First-principles data

When tetragonal Sr2Bi intermetallic in I4/mmm, #139 is calculated with PBEsol, the atomic volume is 37.9 Å³ per atom. In the lab, it shows a volume of 36.98 Å³/atom (diffraction).